{"formula": "CdZnSSe", "sg": "P3m1", "xc": "PBE", "calculated smallest direct gap [eV]": 0.579, "observed": "Cd0.5Zn0.5S0.5Se0.5 (wurtzite, P63mc): band gap 2.45 eV (film, 300 K, optical transmission)"}
{"formula": "Mg2CaSn2S5", "sg": "I4/mmm", "xc": "SevenNet-0 (machine-learned potential)", "volume [Å³/atom]": 22.4}
{"formula": "WMo2", "sg": "Fmmm", "xc": "LDA", "density of states within about 0.2 eV of the Fermi level [states/eV per atom]": 0.558, "mean Fermi velocity [10⁵ m/s]": 7.557}
{"formula": "Mn3SnSeO8", "sg": "Fdd2", "xc": "PBE+U", "formation energy [eV/atom]": -1.54}